{"formula": "ZnCdHg3S2Te3", "sg": "Pm", "case": "+1% biaxial strain in the (001) plane", "xc": "MACE-MPA-0 (machine-learned potential)", "average volume per atom [Å³ per atom]": 31.8}
{"formula": "β-Li3N", "case": "+3% shear strain between [11-20] and [1-100]", "xc": "PBEsol", "hole conductivity effective mass (directional harmonic mean) [m_e]": 1.075, "energy difference ΔE with respect to the unstrained lattice [meV atom⁻¹]": 0.967, "shear stress σs [GPa]": 1.211}
{"formula": "Cu3Ag2Sn", "sg": "Amm2", "case": "+1.2% uniaxial strain along [100]", "xc": "PET-OMat-S (machine-learned potential)", "average volume per atom [Å³ per atom]": 15.7}
{"formula": "LaAs (lanthanum arsenide)", "sg": "Pm-3m", "xc": "HSE06", "DOS near EF (about ±0.2 eV) [states/eV per atom]": 0.226, "average electron speed at the Fermi level [10⁵ m/s]": 5.282}
{"formula": "TaRuCoGa intermetallic", "sg": "P-43m", "xc": "PBEsol+DMFT", "largest screened d-shell local moment in the paramagnetic phase [Bohr magnetons]": 0.468, "maximum instantaneous local moment of a d shell [Bohr magnetons]": 1.469, "mass enhancement factor": 1.599}
{"formula": "Ag2HfSO6", "sg": "Fm-3m", "xc": "r²SCAN", "calculated electronic band gap [eV]": 2.55}
{"formula": "PbCd2SeTe2", "sg": "P3m1", "case": "at 1 GPa", "xc": "r²SCAN+SOC", "hole conductivity effective mass (directional harmonic mean) [m_e]": 0.287}
{"formula": "BeZn3TeS3", "sg": "Ima2", "xc": "PBEsol", "calculated electronic band gap [eV]": 0.90}
{"formula": "Sr2SnTiO6 (strontium tin titanium oxide)", "sg": "P4/mmm", "xc": "MACE-MPA-0 (machine-learned potential)", "E_form [eV atom⁻¹]": -2.81}
{"formula": "TaMo3Pt2Co2 intermetallic", "sg": "Fmm2", "xc": "PET-OMat-S (machine-learned potential)", "B0 [GPa]": 233}
{"formula": "NbMoSe5 (niobium molybdenum selenide)", "sg": "P21/m", "xc": "rev-vdW-DF2", "average nearest-neighbor distance at the 6-coordinate Mo site [Å]": 2.590}
{"formula": "La3Cu3Sb4", "sg": "I-43d", "case": "at 4 GPa", "xc": "HSE06", "calculated electronic band gap [eV]": 0.49}
{"formula": "W4IrPt3", "sg": "Fmm2", "xc": "PBEsol", "DOS near EF (about ±0.2 eV) [states/eV per atom]": 0.556}
{"formula": "LiHSe", "sg": "P-1", "case": "on the lattice of InHSe", "xc": "rev-vdW-DF2", "calculated minimum direct energy gap [eV]": 1.333}
{"formula": "LiAg2TaSe4 (lithium silver tantalum selenide)", "sg": "I-4", "case": "-4.5% uniaxial strain along [100]", "xc": "SCAN0", "calculated electronic band gap [eV]": 2.88}
{"formula": "C10H8Br2Cl2N2Pt", "sg": "P-1", "experimental value": "volume = 13.07 Å³/atom (150 K, diffraction)", "xc": "rVV10", "average volume per atom [Å³ per atom]": 12.8}